Formula	Symmetry	Case	Theory	Remark	Result	lab value
Al4B4N4AsP3	No. 187	-	HSE06	-	calculated electronic band gap 0.37 eV	-
Al3AsPSb	No. 20	-	PBEsol+D3	-	hole conductivity effective mass (directional harmonic mean) 0.243 m0	-
YScN2	P3m1	Zr substituting for Y (site 2 of 3), 16.7% Zr	LDA	-	unit-cell parameter a 3.256 Å; cell parameter along the c axis 15.97 Å; mean dopant–neighbour distance over the 6 closest atoms 2.257 Å; change in cell volume per atom -1.746 %	-
Hf2TiN3	No. 12	(100) facet, film thickness 6.6 Å	vdW-DF-cx	doubtful	density of electronic states g(E) within roughly 0.2 eV on either side of the Fermi level 0.363 states/eV per atom	-
Sn3Ge5	P-43m	-	CHGNet 0.3.0 (machine-learned potential)	-	volume 28.7 Å^3/atom	-
Pt2Mo-type VNi2	No. 71	-	GGA-PBEsol	-	volume 11.0 Å^3/atom	volume 11.57 Å³/atom (diffraction)
K4CdP2	R-3m	-	r²SCAN+D3(BJ)-ATM	-	volume 35.3 Å^3/atom	-
In2O3	C2/m	-	MACE-MPA-0 (machine-learned potential)	-	E_form -1.67 eV per atom	In2O3 (Ia-3): formation enthalpy -925.8 kJ/mol, or -1.919 eV/atom (298 K, Kubaschewski thermochemical tables)